According to DFT-PBEsol, PdPt2Co3O6 in C2/m, #12 (8 GPa) has a V/N of 10 Å³ per atom. At the SevenNet-0+D3(BJ) (machine-learned potential) level, ordered GaSe0.5S0.5 in P3m1, #156 ([1-100] axis strained uniaxially by +2%) shows a V/N of 23 Å³ per atom. At the DFT-PBEsol level, TiNi in P4/nmm, #129 (+3% (001) biaxial strain) shows a V/N of 14 Å³ per atom. In the lab, unstrained TiNi (P21/m) shows a volume of 13.73 Å³/atom (diffraction). According to PET-OMat-S (machine-learned potential), Na2SeO4 in Fddd (+0.8% uniaxial strain along [001]) has a V/N of 15 Å³ per atom. In experiments on unstrained Na2SeO4 (Fddd), the volume is 13.94 Å³/atom (diffraction). According to MACE-MPA-0 (machine-learned potential), SrPbTi2O6 in Imm2, #44 ([001] axis strained uniaxially by -1.5%) has a V/N of 13 Å³ per atom. According to DFT-PBEsol, WMoAl10 in P312 has a V/N of 15 Å³ per atom. According to DFT-r2SCAN, LaBiAl2O6 in P4_2/mcm, #132 (16 GPa) has a V/N of 10 Å³ per atom. According to GFN1-xTB (tight binding), Ge3C2 in Cm, #8 (+0.75% (001) biaxial strain) (remark: doubtful: it relaxed to a cell whose proportions differ from the given one's by over 8%) has a V/N of 15 Å³ per atom. At the CHGNet 0.3.0 (machine-learned potential) level, zinc-blende InP in F-43m shows a V/N of 26 Å³ per atom. As measured, it has a volume of 25.03 Å³/atom (diffraction). According to GFN1-xTB (tight binding), InAl2As3 in I-4m2 (remark: doubtful: it relaxed to a cell whose proportions differ from the given one's by over 8%) has a V/N of 23 Å³ per atom. At the DFT (LDA) level, PdNi3Ge4 in Pm, #6 shows a V/N of 14 Å³ per atom. According to DFT-PBEsol, PbBiO2Cl in Cmcm, #63 has a V/N of 19 Å³ per atom. As measured, it has a volume of 19.49 Å³/atom (diffraction). According to DFT-r2SCAN, Ge2BiSb3Te8 in Cm, #8 ([010] axis strained uniaxially by -1.5%) has a V/N of 32 Å³ per atom. At the CHGNet 0.3.0 (machine-learned potential) level, HfVCSi in R3m, #160 (20 GPa) shows a V/N of 12 Å³ per atom. At the DFT-PBE level, Al5InSb6 in P31m, #157 shows a V/N of 31 Å³ per atom. At the DFT-PBEsol level, ordered CdSe0.5Te0.5 in Cm, #8 (+1% (001) biaxial strain) shows a V/N of 31 Å³ per atom. According to MACE-MPA-0 (machine-learned potential), Sr2TiSnO6 in P4mm, #99 has a V/N of 13 Å³ per atom. According to DFT-PBEsol, GeSi3 in P3m1 (at 4 GPa) has a V/N of 20 Å³ per atom. According to DFT-PBEsol, WMo2 in P-3m1, #164 ([0001] axis strained uniaxially by +1.5%) has a V/N of 16 Å³ per atom. According to CHGNet 0.3.0+D3(BJ) (machine-learned potential), α-NaBH4 in F-43m has a V/N of 9 Å³ per atom. According to PET-OMat-S (machine-learned potential), CrPd3Co2O6 in C2/m, #12 (-1.5% (001) biaxial strain) has a V/N of 11 Å³ per atom. At the DFT-r2SCAN level, W2B in Pbcn, #60 shows a V/N of 13 Å³ per atom. In the lab, W2B (I4/mcm) shows a volume of 12.26 Å³/atom (diffraction). At the PET-OMat-S (machine-learned potential) level, ordered InP0.25As0.5Sb0.25 in Cm, #8 shows a V/N of 30 Å³ per atom. At the PET-OMat-S (machine-learned potential) level, β-HgS shows a V/N of 27 Å³ per atom. When it is measured, the volume is 25.05 Å³/atom (diffraction). According to r2SCAN+D3(BJ), ordered AlP0.5As0.5 in R3m, #160 (+1% (0001) biaxial strain) has a V/N of 22 Å³ per atom. At the DFT-PBEsol level, ordered Zr0.125Ti0.875Si in Amm2, #38 (-2.4% (100) biaxial strain) shows a V/N of 14 Å³ per atom. According to DFT-PBE, NdCrSb3 in Pbcm has a V/N of 25 Å³ per atom. At the DFT-PBE level, CaMnO2 in R-3m, #166 (remark: not the ground state) shows a V/N of 13 Å³ per atom. According to CHGNet 0.3.0 (machine-learned potential), E-phase TiNiSi (-2% (001) biaxial strain) has a V/N of 13 Å³ per atom. Experiment gives unstrained TiNiSi (Pnma) a volume of 13.19 Å³/atom (diffraction). At the DFT-PBEsol level, Pb2MoO5 in C2/m (+3% uniaxial strain along [100]) shows a V/N of 17 Å³ per atom. Measurements on unstrained Pb2MoO5 (C2/m) find a volume of 16.98 Å³/atom (diffraction). At the DFT-PBEsol level, YbSnWO6 in P4mm (at 6 GPa) shows a V/N of 13 Å³ per atom. According to PET-MAD-S 1.6+D3(BJ) (machine-learned potential), GaAlO3 in R-3, #148 has a V/N of 9 Å³ per atom.